DFT results

[PET-OMat-S (machine-learned potential)] K5CuSe3 (P-62m): elastic constant C11 = 26.05 GPa, elastic constant C12 = 21.73 GPa, elastic constant C13 = 1.38 GPa, elastic constant C33 = 27.17 GPa, elastic constant C44 = -1.84 GPa
[DFT-HSE06] CaAl2HfO6 (R32): calculated band gap = 5.54 eV
[DFT-PBEsol] famatinite Cu3SbS4, -3% biaxial strain in the (100) plane: density of states within about 0.2 eV of the Fermi level = 0.234 states/eV per atom, energy relative to the unstrained cell = 9.059 meV/atom, mean in-plane stress, positive in tension = -2.493 GPa
[DFT-PBE] monoclinic ZrO2 (P21/c), +0.75% biaxial strain in the (001) plane: volume = 12.1 Å³/atom; vs lab value: unstrained ZrO2 (P21/c): volume = 11.70 Å³/atom (diffraction)
[DFT-PBEsol] Cs2AgBiBr6 (P4/mmm), +3% uniaxial strain along [100]: lattice constant c = 11.33 Å, density = 4.819 g/cm³, mean distance to the nearest neighbour = 2.982 Å, shortest distance from Ag to its first shell of neighbours = 2.790 Å, longest distance from Ag to its first shell of neighbours = 2.895 Å, mean transverse strain = -0.691 %
[PET-MAD-S 1.6 (machine-learned potential)] In5AlP4As2 (Cm): energy of formation = -0.41 eV/atom
[DFT-PBE] GaAlO3 (R-3), +1.2% biaxial strain in the (10-10) plane: lattice constant c = 13.57 Å, density = 5.021 g/cm³, mean distance to the nearest neighbour = 1.905 Å, shortest distance from Al to its first shell of neighbours = 1.891 Å, longest distance from Al to its first shell of neighbours = 1.995 Å, strain normal to the (10-10) plane = -0.823 %
[DFT-PBEsol] Ti4SiC (Imma): volume = 15.2 Å³/atom
[DFT-PBEsol] LaAg (Pm-3m), on the lattice of ScAg: resistivity times mean free path, ρλ (mean over directions) = 6.137 10⁻¹⁶ Ω m²
[SevenNet-0 (machine-learned potential)] Li2HfWO6 (R3) (remark: without LO-TO splitting): top optical phonon = 838 cm-1
[DFT-PBEsol] Gd2O2S (I4/mmm): largest spin moment on one atom = 6.776 μB; vs lab value: Gd2O2S (P-3m1): ordered moment = 6.78 μB (powder, for Gd, 1.8 K, magnetisation plateau above 12 T)
[PET-OMat-S (machine-learned potential)] Li6Hf2O7 (C2/c), -1.5% biaxial strain in the (001) plane: volume = 10.2 Å³/atom
[DFT-r2SCAN] GaS, sheet, on the lattice of GaSe: ionization energy = 6.23 eV
[HSE06@PBE] MgCd2O3 (P-3m1), +2% biaxial strain in the (0001) plane: calculated band gap = 1.75 eV
[rev-vdW-DF2] W2Mo2Se3Te5 (P3m1), -1.6% biaxial strain in the (0001) plane: mean electron mass = 0.73 m_e
[PBEsol+U] Co3O4 (Fd-3m), at 4.5 GPa: net moment = 1.02 μB/atom
[r²SCAN+rVV10] Li2NbBiO6 (R-3), -3% biaxial strain in the (11-20) plane: calculated band gap = 2.12 eV
[DFT-r2SCAN] perovskite RbMnF3 (Pm-3m): shear modulus (Hill average) = 33.77 GPa, Young's modulus (Hill average) = 87.59 GPa, largest spin moment on one atom = 4.216 μB, Poisson's ratio (Hill average) = 0.297, longitudinal speed of sound in a polycrystal = 5.185 km/s, transverse speed of sound in a polycrystal = 2.788 km/s; vs lab value: shear modulus = 34 GPa (cubic perovskite), Poisson's ratio = 0.283 (cubic perovskite, 295 K, Hill average of single-crystal elastic constants, ultrasonic pulse), longitudinal speed of sound = 5.115 km/s (cubic perovskite, 300 K, isotropic Hill average of measured single-crystal elastic constants, ultrasonic pulse), transverse speed of sound = 2.811 km/s (cubic perovskite, 295 K, Hill average of single-crystal elastic constants, ultrasonic pulse)
[DFT-PBE] In3PAs2 (Imm2): energy of formation = -0.25 eV/atom
[HSE06@PBE] PbPSe3, sheet, on the lattice of PbPTe3: calculated band gap = 1.70 eV
[DFT-PBEsol] Al6Se7 (P21/m): lattice constant a = 8.732 Å, lattice constant b = 3.773 Å, lattice constant c = 16.54 Å, density = 4.427 g/cm³, mean distance to the nearest neighbour = 2.531 Å, β of the conventional cell = 100.4 °
[DFT-r2SCAN] LaYIn2O6 (P3m1), at 9 GPa: volume = 12.8 Å³/atom
[DFT-PBEsol] GaAl2PAs2 (P3m1), -1% uniaxial strain along [0001]: volume = 21.9 Å³/atom
[PET-OMat-S (machine-learned potential)] NaCl-type YbTe (remark: without LO-TO splitting): top optical phonon = 146 cm-1; vs lab value: zone-centre TO phonon = 98 cm⁻¹ (IR)
[DFT-PBEsol] Zr3HfO8 (Pmmm): mean electron mass = 0.79 m_e
[PBE+D3(BJ)] Ga2TeSe (P-3m1), +2% biaxial strain in the (0001) plane: strain normal to the (0001) plane = -1.176 %
[DFT-PBE] Ca3SeTe2 (P-6m2): mean electron mass = 0.51 m_e
[DFT-PBEsol] Zr2SiN3 (P-3m1): volume = 10.4 Å³/atom
[DFT-PBE] Al2CS (R3m), +1% uniaxial strain along [1-100]: mean transverse strain = -0.220 %
[r²SCAN+D3(BJ)] BiSbTe3 (Cm): lattice constant a = 20.95 Å, lattice constant b = 4.335 Å, lattice constant c = 14.44 Å, density = 6.994 g/cm³, mean distance to the nearest neighbour = 3.045 Å, β of the conventional cell = 129.2 °
[DFT-r2SCAN] full-Heusler TiCo2Sn: volume = 13.9 Å³/atom; vs lab value: volume = 14.02 Å³/atom (diffraction)
[DFT (LDA)] β-In2Se3 (R-3m): volume = 24.0 Å³/atom; vs lab value: volume = 27.85 Å³/atom (diffraction)